MgZnS₂ (P4̄m2); PET-OMat-S (machine-learned potential); average volume per atom: 21.6 Å³ per atom
LuSiGeNbO₈ (I4̄m2); WC; hole effective mass mh* harmonically averaged over directions: 4.088 m_0
Ge₂Si (I4̄m2), (100) facet, H-terminated 6.0 Å slab; PET-MAD-S 1.6 (machine-learned potential); surface energy γ relative to the bulk crystal and gas-phase H₂: 0.359 J/m2
SnSi₇ (P4̄3m); PBEsol; calculated band-gap energy: 0.19 eV
CrBr₃ (R3̄); HSE06; calculated band-gap energy: 2.89 eV; vs measured: optical gap = 1.68 eV (4.2 K, optical absorption)
Si₅C₃, two-dimensional crystal; PBE; mean in-plane stiffness (2D Young's modulus): 123.2 N/m
In₅AlSb₆ (Pmm2), neutral In vacancy (site 3 of 3), 24-atom supercell, elemental reference states; PBE+D3 (remark: doubtful: it includes the strain energy of another functional's geometry); formation energy E_f: 1.80 eV
δ-Pd₂Al₃ (P3̄m1); PBE; near-Fermi-level density of states (DOS, window half-width ≈ 0.2 eV): 0.242 states/eV per atom
body-centered tetragonal In; PBE; incompressibility: 35 GPa; vs measured: bulk modulus = 41.1 GPa (300 K)
FeCoNi, (001) film, about 12 Å thick (on the ordered crystal's own axes), with Ru for the outermost Fe; BLYP; net magnetic moment μ: 1.37 μB per atom
Al2PO5 (P-1); r2SCAN; D_calc: 3.523 g/cm^3; mean NN distance: 1.653 Å; lattice parameter a: 4.700 Å; b: 5.920 Å; cell parameter along the c axis: 6.357 Å; mean bond length at the Al site for 5-fold coordination: 1.989 Å
Hf3S5Se (Cm), sheet, 1 layer; PBE+D3(BJ) (remark: doubtful); average electron effective mass: 0.40 m_0
Li₂CaTa₂O₇ (I4/mmm); HSE06; calculated band-gap energy: 3.59 eV
LaOBiSeS, two-dimensional crystal; PBE; calculated band-gap energy: 0.92 eV
brucite-type H₂ZnO₂, two-dimensional crystal, 1 monolayer; HSE06@PBE; EA: 1.28 eV
ZrSiS (Cmme), neutral Si-on-S antisite defect, referenced to the elemental phases, 24 atoms per supercell, biaxial ε∥ = +1.6% in (110); MACE-MPA-0 (machine-learned potential); formation energy E_f: 2.56 eV
V₂Cl (C222), (001) facet, thickness t = 11.5 Å; PBE; near-Fermi-level density of states (DOS, window half-width ≈ 0.2 eV): 1.704 states/eV per atom
NbWS₃Te (P3m1), neutral W vacancy, biaxially strained by +0.8% in the (0001) plane (ordered-cell indices), supercell of 24 atoms; rev-vdW-DF2; average outward movement of the atoms coordinating the defect site: -0.014 Å; maximum host-atom displacement: 0.270 Å
PbSbS₂Br (C2/m), substitutional P impurity at the S site (4-fold site), site fraction 1/12; PBE; ΔE_sub: 1.59 eV
BCT-ZnO; SevenNet-l3i5 (machine-learned potential); formation energy: -1.41 eV per atom; vs measured: ZnO (P63mc): formation enthalpy = -348.28 kJ/mol (298.15 K)
SnGeS₂ (Pmc2₁), two-dimensional crystal, number of layers: 4; LDA; average electron effective mass: 0.55 m_0
Ti₂NbSnS₈ (P1̄); r2SCAN+rVV10 (remark: doubtful); near-Fermi-level density of states (DOS, window half-width ≈ 0.4 eV): 0.302 states/eV per atom
GaSn (P6₃/mmc), (101̄0) facet, thickness t = 7.6 Å; LDA; work function: 4.34 eV
Sn2S3Se (P3m1), P substituting for S (site 3 of 3), 1 in 12; LDA (remark: doubtful: it includes the strain energy of another functional's geometry); ΔE_sub: 1.98 eV
SiSSe (P3m1); HSE06; calculated band-gap energy: 1.34 eV
TiSnP₂N₆ (Imm2); HSE06; calculated band-gap energy: 2.11 eV
IrSbTe (Pca21), (100) surface, 6.4 Å film; PBEsol; ionization potential: 4.86 eV
Zr₃S₄Se₂ (C2/m), two-dimensional crystal, 1 monolayer; PBE0@PBE; calculated band-gap energy: 2.26 eV
Bi₂Te₃ (R3̄m), two-dimensional crystal, number of layers: 2; LDA; calculated band-gap energy: 0.48 eV; vs measured: Bi2Te3 (rhombohedral tetradymite, R-3m): band gap = 0.14 eV (film, 10 layers, 300 K, ARPES)
HfZrS₄ (C2/m), two-dimensional crystal, 1 monolayer; PBE+D3(BJ); mean NN distance: 2.548 Å; thickness between the outermost atoms: 2.918 Å; lattice parameter a: 3.632 Å; b: 6.286 Å
Na2HCl (R-3m), S substituting for Cl, under -0.8% of biaxial strain in the (0001) plane ({111} on the underlying cubic axes), 1 in 7; PBEsol; calculated largest eigenvalue gap in the neighborhood of the Fermi level: 3.669 eV; calculated HOMO-LUMO energy gap ΔEHL: 0.000 eV
La₂BC₃ (Amm2); SevenNet-0 (machine-learned potential) (remark: doubtful: the cell and its end members may not have kept one structure); alloy formation enthalpy from the I4/mmm parent compounds LaC₂ and LaB₂: -49.81 meV per atom